Calculated properties

Formula	Space group	Method	Result	measured
HfZrN2	P-6m2	PBEsol	lowest optical phonon at the zone centre (negative if imaginary) 156.6 cm⁻¹	-
CdS	P-6m2	r2SCAN+D3(BJ)	volume 20 Å³/atom	CdS (F-43m): volume 24.81 Å³/atom (diffraction)